Simulation summary

Task: estimate the GLLB-SC result for rhombohedral MgCdSnGeO₆ (R3, #146) (-3% biaxial strain in the (0001) plane).
Answer: calculated E_g 3.7 eV

Task: estimate the PBE result for tetragonal SnSiGe₂ (P4̄m2, #115) (-2% uniaxial strain along [100]).
Answer: calculated E_g 0.0 eV

Q: What does r²SCAN give for triclinic Si₁₁GeN₁₆ (P1, #1)?
A: The calculated E_g is 5.0 eV.

Task: estimate the LDA result for trigonal Y₃ScO₆ (P3m1, #156).
Answer: calculated E_g 3.6 eV

Task: estimate the MS2 result for trigonal CdTiNSb (P3m1, #156).
Answer: calculated E_g 0.5 eV

Q: What does GW (G₀W₀@PBEsol) give for hexagonal MgZnO₂ (P6̄m2, #187) (+1.6% uniaxial strain along [0001], other dimensions held)?
A: The calculated E_g is 3.0 eV.
In experiments on Mg0.5Zn0.5O (alloy), the band gap is 4.5 eV (film, metastable solid solution).

Q: What does PBE+D3 give for monoclinic BeHg₂Zn (P2₁, #4) (-1.5% uniaxial strain along [001])?
A: The calculated E_g is 0.0 eV.

Q: What does r²SCAN give for Cu (Fm-3m) (+1.6% uniaxial strain along [110])?
A: The calculated E_g is 0.0 eV.
When unstrained Cu (Fm-3m) is measured, the band gap is 0 eV (a metal, no gap).

Task: estimate the PBE result for SrCa2F6 (I4/mmm) (+2% biaxial strain in the (001) plane, other dimensions held).
Answer: calculated E_g 6.7 eV

Task: estimate the HSE06 result for orthorhombic Pb₂ZrTiO₆ (PZT 50/50) (Pmm2, #25).
Answer: calculated E_g 3.7 eV

Q: What does r²SCAN give for tetragonal Li₆GeWS₈ (P4̄2m, #111) (remark: doubtful: the gap is so narrow that the bands may be crossed or inverted)?
A: The calculated E_g is 0.1 eV.

Task: estimate the r²SCAN result for trigonal InAlN₂ (P3m1, #156).
Answer: calculated E_g 1.0 eV
In the lab, Al0.5In0.5N (alloy, wurtzite, P63mc) shows an optical gap of 2.56 eV (film, sputtered on sapphire, degenerate n-type 10^20-10^21 cm-3, Burstein-Moss shifted).

Q: What does r²SCAN+rVV10 give for cubic CaSrZrSnO₆ (F4̄3m, #216)?
A: The calculated E_g is 4.7 eV.

Q: What does HSE06@PBE give for rhombohedral InAlO₃ (R3, #146) (+2.25% biaxial strain in the (0001) plane)?
A: The calculated E_g is 3.7 eV.

Q: What does r²SCAN give for cubic barium titanate?
A: The calculated E_g is 2.1 eV.
Measurements on BaTiO3 (Pm-3m) find a band gap of 3.41 eV (thermal gap from high-temperature equilibrium conductivity (above 600 C), conductivity minimum vs PO2).

Q: What does HSE06@PBE give for trigonal In₃Ga₃Al₂N₈ (P3m1, #156)?
A: The calculated E_g is 1.4 eV.

Q: What does r²SCAN give for Na6GeS (P-6m2)?
A: The calculated E_g is 0.0 eV.

Q: What does PBE0 give for zinc-blende aluminum phosphide (+1.6% biaxial strain in the (110) plane, other dimensions held)?
A: The calculated E_g is 3.1 eV.
Measurements on unstrained AlP (F-43m) find a band gap of 2.45 eV (300 K, indirect absorption edge).

Q: What does PBEsol give for rhombohedral CdSiAs₂ (cadmium silicon arsenide) (R3m, #160) (+1.2% biaxial strain in the (0001) plane)?
A: The calculated E_g is 0.0 eV.
Experiment gives unstrained CdSiAs2 (I-42d) a band gap of 1.6 eV.

Q: What does r²SCAN give for orthorhombic CdZnO₂ (Pmc2₁, #26) (+2.25% biaxial strain in the (010) plane, other dimensions held)?
A: The calculated E_g is 0.4 eV.

Q: What does PBE0@PBE give for CSi3O8 (Cmmm)?
A: The calculated E_g is 4.9 eV.

Q: What does PBE give for trigonal GaInB₂N₄ (P3m1, #156)?
A: The calculated E_g is 0.0 eV.

Q: What does HSE03 give for In5GaAsP2Sb3 (Pm) (+5.4% shear strain between [010] and [001]) (remark: doubtful: the step to a band edge, which was taken from another method's bands, may not hold here)?
A: The calculated E_g is 0.0 eV.

Q: What does HSE06 give for orthorhombic Pb₂HfTiO₆ (Pmm2, #25) (-1% biaxial strain in the (001) plane)?
A: The calculated E_g is 3.6 eV.

Q: What does TPSS give for monoclinic Cd₈S₃Se₅ (P2/m, #10)?
A: The calculated E_g is 0.0 eV.

Q: What does PBE0@PBE give for monoclinic In₃GaTeSe₃ (Pm, #6) (-2.25% biaxial strain in the (001) plane)?
A: The calculated E_g is 2.0 eV.

Task: estimate the B3LYP result for AuCo4GaS8 (F-43m).
Answer: calculated E_g 1.9 eV

Task: estimate the HSE06@PBE result for cubic CaSrHfZrO₆ (F4̄3m, #216).
Answer: calculated E_g 5.4 eV

Q: What does GW (G₀W₀@PBE) give for cubic GeSi₇ (P4̄3m, #215) (+1% uniaxial strain along [111])?
A: The calculated E_g is 0.8 eV.

Task: estimate the PBE result for Cu3AsS4 (Pmn21) (+0.8% biaxial strain in the (001) plane).
Answer: calculated E_g 0.0 eV
As measured, unstrained Cu3AsS4 (Pmn21) has a band gap of 1.24 eV.

Q: What does GW (G₀W₀@PBE) give for cubic sodium selenoantimonate (+2.4% biaxial strain in the (001) plane)?
A: The calculated E_g is 2.1 eV.

Q: What does r²SCAN give for monoclinic YScGaN₃ (C2/m, #12) (on the lattice of YScAlN3)?
A: The calculated E_g is 1.0 eV.